Simulation summary

1. CdZnSn<sub>2</sub>O<sub>6</sub> (space group R3, rhombohedral): PBE0@PBE calculated smallest direct gap 3.451 eV
2. PZT 50/50 (space group I4mm, tetragonal): PBEsol lattice constant a 5.664 Å, lattice constant c 8.313 Å, density 8.089 g/cm³, mean distance to the nearest neighbour 2.046 Å, shortest distance from Pb to another atom 2.537 Å
3. CuBiCl<sub>4</sub> (space group R-3m, rhombohedral): MS2 (remark: doubtful) hole mass (harmonic mean over directions) 1.623 m_e
4. SnGeSe<sub>2</sub> (space group Pmc2<sub>1</sub>, orthorhombic), under uniaxial strain of -1% in the [100] direction: rev-vdW-DF2 longest distance from Sn to its first shell of neighbours 2.849 Å, mean transverse strain 0.439 %
5. Cs2NaAlCl6 (space group Fm-3m, no. 225), biaxially strained by -3% in the (001) plane, cell otherwise fixed: PBE+D3(BJ) energy relative to the unstrained cell 10.93 meV/atom, mean in-plane stress, positive in tension -2.183 GPa
6. Mg3BiPAs2 (space group P-6m2): PET-MAD-S 1.6 (machine-learned potential) (remark: without LO-TO splitting) highest zone-center phonon 417 cm-1
7. Pb3SnTi2O9 (space group P4/mmm): mBJ calculated smallest direct gap 2.428 eV
8. Hf<sub>2</sub>Zr<sub>2</sub>CN<sub>2</sub> (space group R3m, rhombohedral): PBE (remark: doubtful: it includes the strain energy of another functional's geometry) formation energy -1.25 eV/atom
9. Pt<sub>3</sub>Cu (space group Pmmm, orthorhombic), P = 2.5 GPa: PBE longest distance from Cu to its first shell of neighbours 2.756 Å, change in volume -1.109 %
10. YLuO<sub>3</sub> (space group P3m1, trigonal), under biaxial strain of +1.5% in the (0001) plane: PBE lattice constant a 3.692 Å, lattice constant c 5.770 Å, density 7.603 g/cm³, mean distance to the nearest neighbour 2.279 Å, shortest distance from Lu to its first shell of neighbours 2.196 Å, longest distance from Lu to its first shell of neighbours 2.242 Å
11. Ge<sub>3</sub>Si<sub>3</sub>N<sub>8</sub> (space group R3, rhombohedral): PBE density 4.613 g/cm³, mean distance to the nearest neighbour 1.774 Å, lattice constant a 9.440 Å, lattice constant c 5.796 Å, mean distance from the Ge site to its 4 nearest neighbours 1.849 Å
12. TiAl<sub>3</sub>N<sub>4</sub> (space group Pm, monoclinic): MACE-MPA-0 (machine-learned potential) lowest optical phonon at the zone centre (negative if imaginary) 175.4 cm⁻¹
13. silica (space group C2, monoclinic): PBEsol electron effective mass 0.58 m_e [measured: SiO2 (amorphous): electron mass = 0.5 m_e (film, tunnelling effective mass, thermally grown thin oxide, Fowler-Nordheim tunnelling)]
14. ErCo9Ge2 (space group I41/amd): PBE volume 12.6 Å³/atom
15. ruthenium, under biaxial strain of -1.6% in the (10-10) plane: PBE density of states within about 0.2 eV of the Fermi level 0.790 states/eV per atom, mean Fermi velocity 6.834 10⁵ m/s, energy relative to the unstrained cell 15.07 meV/atom, mean in-plane stress, positive in tension -11.32 GPa
16. Y<sub>2</sub>Al<sub>3</sub>BN<sub>6</sub> (space group Cm, monoclinic), at the lattice parameters of In<sub>2</sub>Al<sub>3</sub>BN<sub>6</sub>: r²SCAN electron effective mass 0.93 m_e
17. Al2B2N3As (space group Amm2): PET-OMAD-S (machine-learned potential) volume 11.4 Å³/atom
18. MnFeNi<sub>6</sub> (space group P4/mmm, tetragonal), under uniaxial strain of -0.8% in the [001] direction: MEAM (force field) volume 11.2 Å³/atom
19. SC16 aluminum arsenide: GFN1-xTB (tight binding) bulk modulus 67 GPa [measured: AlAs (zincblende, F-43m): bulk modulus = 77 GPa]
20. WMoS<sub>4</sub> (space group P-6m2, hexagonal), under biaxial strain of +2% in the (0001) plane: LDA (remark: without LO-TO splitting) highest zone-center phonon 463 cm-1
21. TaWS<sub>2</sub>Se<sub>2</sub> (space group P3m1, trigonal): r2SCAN+rVV10 (remark: doubtful: the average over energy may be far from the value at the Fermi level itself, and can even change the other way) density of states within about 0.2 eV of the Fermi level 0.417 states/eV per atom
22. BiFe<sub>7</sub>O<sub>12</sub> (space group Cm, monoclinic): PBE+U formation energy -1.60 eV/atom
23. orthorhombic nickel monosilicide (space group Pnma, orthorhombic), under biaxial strain of -2% in the (001) plane: LDA volume 11.2 Å³/atom [measured: unstrained NiSi (Pnma): volume = 12.15 Å³/atom (diffraction)]
24. Pd<sub>3</sub>In<sub>2</sub>Bi<sub>2</sub> (space group C2/m, monoclinic): SevenNet-0 (machine-learned potential) formation energy -0.39 eV/atom